Q: What does GFN1-xTB (tight binding) give for CSi7 in Pm, #6?
A: The compression modulus is 93 GPa.

Task: estimate the PET-MAD-S 1.6 (machine-learned potential) result for beta-tin Ge.
Answer: compression modulus 74 GPa
When Ge (Fd-3m) is measured, the bulk modulus is 77 GPa (experimental reference value).

Q: What does PET-OMat-S (machine-learned potential) give for L12 TiAl3 in Pm-3m?
A: The compression modulus is 101 GPa.
As measured, TiAl3 (I4/mmm) has a bulk modulus of 97 GPa (ultrasonic pulse echo).

Task: estimate the PW91 result for rock-salt GaAs (at the lattice parameters of AlAs).
Answer: compression modulus 91 GPa
Experiment gives unstrained GaAs (F-43m) a bulk modulus of 74.66 GPa (298 K, isothermal).

Q: What does PET-OMat-S (machine-learned potential) give for PdRuSi4 in P4/mmm, #123?
A: The compression modulus is 147 GPa.

Q: What does GGA-PBE give for InF3 in Pm-3m, #221?
A: The compression modulus is 86 GPa.

Q: What does GGA-PBEsol give for CaLiBi in P4/nmm?
A: The compression modulus is 35 GPa.

Task: estimate the PBE+D3(BJ) result for TiZrS2Se2 in P3m1, #156.
Answer: compression modulus 42 GPa

Q: What does SevenNet-0 (machine-learned potential) give for NiCoFe2 in R-3m, #166?
A: The compression modulus is 163 GPa.

Q: What does PET-OMat-S (machine-learned potential) give for MoWLi12N8 in P-4m2, #115?
A: The compression modulus is 82 GPa.

Task: estimate the PET-OMat-S (machine-learned potential) result for Al8P7Sb in Cm, #8.
Answer: compression modulus 75 GPa

Q: What does PET-OMat-S (machine-learned potential) give for In3CuSn in Cm?
A: The compression modulus is 48 GPa.

Task: estimate the PET-OMat-S (machine-learned potential) result for NiPtV2Si2 in R3m, #160.
Answer: compression modulus 158 GPa

Q: What does GGA-PBEsol give for rutile-type ZrO2?
A: The compression modulus is 210 GPa.
When ZrO2 (ZrO2 type, 7-coordinated, P21/c) is measured, the bulk modulus is 210 GPa.

Q: What does SevenNet-l3i5 (machine-learned potential) give for Ir2Ni6GeSi7 in Pm?
A: The compression modulus is 179 GPa.

Task: estimate the GGA-PBE result for Sn2PbC3 in P3m1, #156.
Answer: compression modulus 103 GPa